DFT results

PdAg3 [I4/mmm]
functional: EAM (force field)
V/N: 16.3 Å³/atom

In3AlP4 [R3m]
functional: HSE
V/N: 24.3 Å³/atom

SrSc2O4 [Fd-3m]
functional: PET-MAD-S 1.6 (machine-learned potential)
V/N: 14.1 Å³/atom

Ga3AlN2P2 [Cm]
functional: AM05
V/N: 15.4 Å³/atom

Ag3BiSe4 [P-43m]
functional: WC
V/N: 27.4 Å³/atom

MgCd2Zn3O6 [P3m1]
functional: B3LYP
V/N: 13.7 Å³/atom

Ca4NPTe [Cmcm]
functional: GGA-PBEsol
V/N: 23.5 Å³/atom

hexagonal magnesium boron nitride, at 12 GPa
functional: r²SCAN
V/N: 11.3 Å³/atom
experiment: Mg3BN3 (P63/mmc) at ambient pressure: volume = 12.46 Å³/atom (diffraction)